Calculated properties

ordered Cd0.5Hg0.5Te (R3m, rhombohedral) / PET-OMat-S (machine-learned potential) / bulk modulus B_0: 33 GPa
Pt2CuIn (P4/mmm, tetragonal) / vdW-DF-C09 / atomic volume: 15 Å³ per atom
BaYFe4O7 (P1, triclinic) / PBE+U / unit-cell parameter a: 6.314 Å / cell length b: 6.369 Å / lattice constant c: 6.409 Å
ordered Hg0.5Zn0.5S (P3m1, trigonal), pressurized to 3 GPa / r2SCAN / volumetric change: -4.112 %
ordered W0.25Mo0.75Te2 (Pmm2, orthorhombic) / rev-vdW-DF2 / calculated electronic band gap: 0.7 eV
ReCrO4 (Immm) / PBEsol / net spin moment: 0.0 Bohr magnetons per atom
MgSnS3 (P1, triclinic) / LDA (remark: doubtful) / CBM effective mass: 0.16 m0
Ga2Al2SbAs3 (Cm, monoclinic), +0.75% (010) biaxial strain / GFN1-xTB (tight binding) / atomic volume: 24 Å³ per atom
NbC (P-6m2, hexagonal) / MACE-MPA-0 (machine-learned potential) / heat of formation: -0.2 eV per atom [lab value: NbC (Fm-3m): formation enthalpy -138.9 kJ/mol (298 K)]
FeCoNi (Imm2), +3% uniaxial strain along [010] / revTPSS / electronic DOS in a window of about ±0.2 eV centered on the Fermi energy: 0.993 states/eV per atom / average electron speed at the Fermi level: 2.721 10⁵ m/s / DOS spin polarization near E_F: -63.24 % / maximum local spin moment: 2.485 μ_B
L10 CoPt (P4/mmm, tetragonal) / r2SCAN / net spin moment: 1.2 Bohr magnetons per atom [lab value: net moment 1.2 μB/atom]
hexagonal WC, +3% (0001) biaxial strain / PET-OMAD-S (machine-learned potential) / strain energy: 40.58 meV per atom / mean biaxial stress (tension positive): 20.11 GPa